Na4Zr2Se3S3 [Cm]; DFT-r2SCAN; transverse speed of sound in a polycrystal 2.080 km/s; elastic Debye temperature 241.8 K
KNbSe3 [R-3]; DFT-PBEsol; bulk modulus 21 GPa
Ge5SSe2Te2 [R3m]; DFT-PBEsol; lowest optical phonon at the zone centre (negative if imaginary) 42.22 cm⁻¹
Y3ZnCd2In6 [C2/m]; DFT (LDA) (remark: doubtful: it includes the strain energy of another functional's geometry); formation energy -0.47 eV/atom
Ba2Au2Sn [Immm]; DFT-HSE06; lowest optical phonon at the zone centre (negative if imaginary) 52.41 cm⁻¹
RbNaAuSb [Ama2]; r2SCAN+D4; computed smallest direct gap 1.102 eV
NbAuAl [P63/mmc]; DFT-r2SCAN; volume 16.7 Å³/atom
Ba3Mg3SbAs2H3 [R3]; DFT-r2SCAN; mean electron effective mass 0.38 m_e
pseudocubic Si3P4 [P-43m], -0.75% biaxial strain in the (110) plane; DFT-HSE06; computed band gap 0.99 eV
CdHgZn2Se4 [P-42m]; CAM-B3LYP; computed smallest direct gap 3.662 eV
Ti5C2N3 [P-6m2]; PET-OMat-S (machine-learned potential); formation energy -0.95 eV/atom
Ag3TiRh4 [P4/mmm]; BEEF-vdW; formation energy -0.01 eV/atom
Ti3Ir2PdGaAl2 [Amm2]; DFT (LDA) (remark: doubtful: it includes the strain energy of another functional's geometry); formation energy -0.82 eV/atom
6H-ZnS [P63mc], at 3 GPa; DFT-PBEsol; volume 18.6 Å³/atom; vs experimental value: ZnS (8-layer polytype, P63mc) at ambient pressure: volume 19.71 Å³/atom (diffraction)
AgIn3As2S2 [P-4m2]; rSCAN; computed smallest direct gap 0.159 eV
Ti2RuCu [P4/mmm]; DFT-HSE06; volume 14.3 Å³/atom
Pb3SnSeTe3 [P4/mmm]; PET-OMAD-S (machine-learned potential); volume 31.7 Å³/atom
Sn2Pb2CGe3 [Pmm2]; DFT-HSE06; formation energy 0.56 eV/atom
CuScSi2O6 [R32]; DFT-r2SCAN (remark: doubtful); hole mass (harmonic mean over directions) 3.741 m_e
RuPt2Al4 [R-3m]; HSE12s+SOC; volume 14.9 Å³/atom
Mg2TaAlB8 [P6/mmm]; SevenNet-l3i5 (machine-learned potential); bulk modulus 153 GPa
Ca6S5Te [C2/m]; DFT-HSE06; mean distance from the Ca site to its 6 nearest neighbours 2.912 Å
NbIrTiAl [F-43m]; optB88-vdW (remark: not the ground state); density of states within about 0.2 eV of the Fermi level 0.981 states/eV per atom; mean Fermi velocity 2.417 10⁵ m/s; spin polarisation near the Fermi level -3.17 %; largest spin moment on one atom 1.233 μB
Y2Ir3Zn [R-3m]; DFT-r2SCAN; phonon-limited resistivity at 300 K 57.8 μΩ cm
Ti3Rh2Ag [P4/mmm]; rev-vdW-DF2; formation energy -0.47 eV/atom
Li4HgN2 [R-3m]; DFT-r2SCAN; density 5.545 g/cm³; mean distance to the nearest neighbour 2.040 Å; lattice constant a 3.594 Å; lattice constant c 20.58 Å; mean distance from the Hg site to its 2 nearest neighbours 2.092 Å
Gd2La2ON3 [Pm]; DFT-r2SCAN; bulk modulus 144 GPa
BeZn2PbTe4 [P-42m]; DFT-r2SCAN; volume 31.2 Å³/atom
TiMoSi2 [Pmm2]; WC; density of states within about 0.2 eV of the Fermi level 0.464 states/eV per atom; mean Fermi velocity 5.228 10⁵ m/s
Sn7C [P-43m]; HSEsol; computed band gap 0.00 eV
L21 ScCo2Sn; DFT (LDA); net magnetic moment 0.26 μB/atom; vs experimental value: saturation moment per atom 0.255 μB (at 4.2 or 5 K)
TiAlC [P4/nmm]; DFT-PBEsol; formation energy -0.51 eV/atom